PbSrZr2O6 [Cm] by MACE-MPA-0 (machine-learned potential) -> K0 125 GPa
S2Se2VW, 2D sheet, keeping the NbWS2Se2 lattice by GGA-PBE -> calculated Eg 0.0 eV
As2Zr [Pnma, #62] by GGA-PBEsol -> ρ 7.150 g/cc, average nearest-neighbor distance 2.711 Å, a 6.769 Å, b lattice parameter 3.668 Å, lattice constant c 9.020 Å, average distance from the As site to its first coordination shell 2.790 Å [experimental value: a = 6.801, b = 3.689, c = 9.027 Å (diffraction, on the paper's own axes)]
Al3In2NP4 [R3m, #160] by GFN1-xTB (tight binding) -> lowest optical-branch frequency at the BZ center (negative for an imaginary mode) 35.74 1/cm